IrNiGe2 in Pmn21, (100) surface, 5.4 Å film by LDA (remark: doubtful: it includes the strain energy of another functional's geometry) => surface energy 1.90 J/m2
Mo2SeS3, sheet by PBEsol => lattice constant a 6.338 Å, lattice constant b 10.98 Å, mean distance to the nearest neighbour 2.410 Å, height between the outermost atoms 3.443 Å, mean distance from Se to its 3 nearest neighbours 2.518 Å
β-ruthenium tetraphosphide(001) surface in #2, 18.5 Å thick film by LDA => electron affinity 4.95 eV
rhombohedral gallium aluminum oxide GaAlO3(11-20) surface in #148, 4.9 Å thick film by PBEsol => ionization energy 6.82 eV
orthorhombic tungsten molybdenum silicide WMo2Si6 in #21, neutral tungsten-on-molybdenum antisite, 36-atom supercell, elemental reference states by PBE (remark: doubtful: it includes the strain energy of another functional's geometry) => defect formation energy 0.61 eV
trigonal WSiC2(11-20) surface in #156, 6.2 Å thick film by PBEsol => surface energy 2.22 J/m2
chalcopyrite cadmium germanium arsenide(110) surface in #122, 6.3 Å thick film by MS2 => calculated band gap 0.42 eV; vs experimental value: bulk CdGeAs2 (I-42d): band gap = 0.53 eV
Cu, (0001) film, about 14 Å thick, with Co for the outermost Cu by LDA => work function 5.28 eV
orthorhombic Pd-Au-Pb compound PdAuPb8 in #21 by PET-MAD-S 1.6 (machine-learned potential) => volume 28.8 Å³/atom
monoclinic ordered Ge0.4Si0.6 in #8 by SevenNet-0 (machine-learned potential) => energy of formation -0.01 eV/atom
zinc-blende scandium mononitride in #216, neutral lithium interstitial, cell size N_atoms = 32 by revTPSS => calculated widest gap near the Fermi level 2.365 eV, calculated gap between filled and empty levels 0.000 eV; vs experimental value: undoped ScN (Fm-3m): band gap = 0.9 eV
trigonal ordered Mg0.5Zn0.5O(11-20) surface in #156, 9.8 Å thick film by r2SCAN => calculated smallest direct gap 2.599 eV; vs experimental value: Mg0.5Zn0.5O (alloy, P63mc): band gap = 4.5 eV (film)
rhombohedral ZrSn3GeC3 in #160 by PBE => volume 19.2 Å³/atom
LiAlO2 in P41212, (001) surface, 7.9 Å film by rigid-ion Morse (force field) => surface energy 2.01 J/m2
orthorhombic CrGe2Se3 in #71 by LDA => volume 19.8 Å³/atom
trigonal CdZn2SSe2(11-20) surface in #156, 10.1 Å thick film by PBEsol => electron affinity 4.09 eV
magnesia, neutral magnesium monovacancy, cell size N_atoms = 54 by LDA (remark: doubtful: the moment doesn't fit the electron count, so bands are partly filled on this k-mesh) => net spin moment of the cell 1.784 μB, largest spin moment on one atom 0.141 μB
rhombohedral ordered GaTe0.5Se0.5 in #160, ultrathin sheet, 1L nanosheet by PBE+D3 (remark: doubtful) => ionization energy 5.01 eV
Li2ClBr in P4/mmm, Ca substituting for Li (next to 2 Br and 4 Cl), 1 in 16 by PBEsol (remark: doubtful: it includes the strain energy of another functional's geometry) => substitution energy 1.74 eV
Ru, (0001) film, about 9 Å thick, with Fe for the outermost Ru by PBE => calculated band gap 0.00 eV
trigonal ordered Sn0.75Ge0.25(11-20) surface in #156, H-terminated 6.8 Å slab by PBE => calculated band gap 1.18 eV
hexagonal tin molybdenum sulfide SnMoS4 in #187, vanadium-on-molybdenum substitution, 1 out of 4 by PET-OMAD-S+D3(BJ) (machine-learned potential) => substitution energy -0.18 eV
Pb4S2SeTe in C2/m by r2SCAN => shortest distance between two atoms 3.002 Å
tetragonal potassium lanthanum titanium oxide KLaTi2O6 in #121 by PBEsol => lattice constant a 5.458 Å, lattice constant c 7.837 Å, density 5.259 g/cm³, mean distance to the nearest neighbour 2.076 Å, shortest distance between two atoms 1.952 Å
In3GaSe3S in P3m1, Cd substituting for Ga, under -1.6% of biaxial strain in the (0001) plane (on the ordered crystal's own axes), 1 in 4 by PBEsol+D3(BJ) (remark: doubtful) => net spin moment of the cell 0.000 μB, largest spin moment on one atom 0.000 μB
orthorhombic Ba2SnPbZr4O12 in #38 by WC => mean electron mass 1.06 m_e
trigonal ordered InSe0.5S0.5 in #156, ultrathin sheet, layer count 4 by PET-OMat-S+D3(BJ) (machine-learned potential) => cleavage energy 0.31 J/m2
rhombohedral La-Y compound LaY(11-20) surface in #160, 5.5 Å thick film by PBEsol (remark: doubtful: it includes the strain energy of another functional's geometry) => surface energy 1.18 J/m2
cubic V4GaS8(001) surface, 14.6 Å thick film by PBE => net moment 0.38 μB/atom
tetragonal dicobalt phosphide in #139, neutral phosphorus monovacancy, 24-atom supercell at +1.5% (001) epitaxial strain by PBEsol (remark: doubtful) => density of states within about 0.4 eV of the Fermi level 1.080 states/eV per atom, spin polarisation near the Fermi level -28.42 %
KMgP in Cmme, Ca substituting for K, under -4.5% of biaxial strain in the (110) plane (on the ordered crystal's own axes), 1 in 8 by PBEsol (remark: doubtful) => net spin moment of the cell 0.259 μB, largest spin moment on one atom 0.025 μB
trigonal Au-Cu-Sn compound AuCuSn2(10-10) surface in #164, 14.7 Å thick film by WC => surface energy 0.96 J/m2